[r2SCAN] ABW-type CsFeSiO4: largest site-resolved magnetic moment = 3.70 μB, μ_0M_s = 0.00 T, energetic preference for ferromagnetism over the lowest-lying alternative ordering = -21 meV per magnetic atom
[r2SCAN] Y5Ga3 (#193): largest site-resolved magnetic moment = 0.08 μB, μ_0M_s = 0.05 T, absolute value of the spin polarization at E_F = 1 %
[r2SCAN] Ti2VMo2 (I4/mmm) (remark: the magnetic order is undecided): largest site-resolved magnetic moment = 0.44 μB, μ_0M_s = 0.18 T, absolute value of the spin polarization at E_F = 15 %, energetic preference for ferromagnetism over the lowest-lying alternative ordering = -1 meV per magnetic atom
[r2SCAN] ZnCr5Se8 (F-43m): largest site-resolved magnetic moment = 3.42 μB, μ_0M_s = 0.63 T, absolute value of the spin polarization at E_F = 100 %, energetic preference for ferromagnetism over the lowest-lying alternative ordering = 19 meV per magnetic atom
[r2SCAN] MnGaAl2 (#136): largest site-resolved magnetic moment = 1.83 μB, μ_0M_s = 0.00 T, absolute value of the spin polarization at E_F = 0.00 %, energetic preference for ferromagnetism over the lowest-lying alternative ordering = -23 meV per magnetic atom
[PBEsol] Co5SiB2 (#140) (remark: the magnetic order is undecided): largest site-resolved magnetic moment = 0.78 μB, μ_0M_s = 0.00 T, absolute value of the spin polarization at E_F = 0.00 %, energetic preference for ferromagnetism over the lowest-lying alternative ordering = -2 meV per magnetic atom
[r2SCAN] SrCoRuO5 (C2/c): largest site-resolved magnetic moment = 2.57 μB, μ_0M_s = 0.11 T
[r2SCAN+U] K3Ni2F7 (I4/mmm): largest site-resolved magnetic moment = 1.73 μB, μ_0M_s = 0.00 T, energetic preference for ferromagnetism over the lowest-lying alternative ordering = -60 meV per magnetic atom
[r2SCAN+U+rVV10] molysite (FeCl3) (R-3): largest site-resolved magnetic moment = 4.06 μB, μ_0M_s = 0.00 T, energetic preference for ferromagnetism over the lowest-lying alternative ordering = -4 meV per magnetic atom [observed: ordered moment = 4.3 μB (for Fe, 4.2 K, neutron diffraction)]
[r2SCAN] Zr3Co8Cu (#160): largest site-resolved magnetic moment = 1.70 μB, μ_0M_s = 0.70 T, absolute value of the spin polarization at E_F = 49 %, energetic preference for ferromagnetism over the lowest-lying alternative ordering = 13 meV per magnetic atom
[r2SCAN] Mn6Fe2Co (#38): largest site-resolved magnetic moment = 3.49 μB, μ_0M_s = 0.33 T, absolute value of the spin polarization at E_F = 23 %
[HSE06] Ba2W2N5 (#12): largest site-resolved magnetic moment = 0.12 μB, μ_0M_s = 0.00 T
[r2SCAN] ScMo2O6 (#136): largest site-resolved magnetic moment = 0.85 μB, μ_0M_s = 0.34 T, absolute value of the spin polarization at E_F = 100 %, energetic preference for ferromagnetism over the lowest-lying alternative ordering = 34 meV per magnetic atom
[optB88-vdW] η-diiron carbide: largest site-resolved magnetic moment = 1.54 μB, μ_0M_s = 1.30 T, absolute value of the spin polarization at E_F = 54 %, energetic preference for ferromagnetism over the lowest-lying alternative ordering = 83 meV per magnetic atom [observed: Fe2C (ε): saturation moment per atom = 1.15 μB]
[r2SCAN] pentavanadium octasulfide (#12): largest site-resolved magnetic moment = 1.77 μB, μ_0M_s = 0.00 T, energetic preference for ferromagnetism over the lowest-lying alternative ordering = -3 meV per magnetic atom [observed: ordered moment = 1.5 μB (for V, neutron diffraction)]
[r2SCAN+U] MnFe3Nb8O24 (#3) (remark: the magnetic order is undecided): largest site-resolved magnetic moment = 4.19 μB, μ_0M_s = 0.19 T, energetic preference for ferromagnetism over the lowest-lying alternative ordering = 0.0 meV per magnetic atom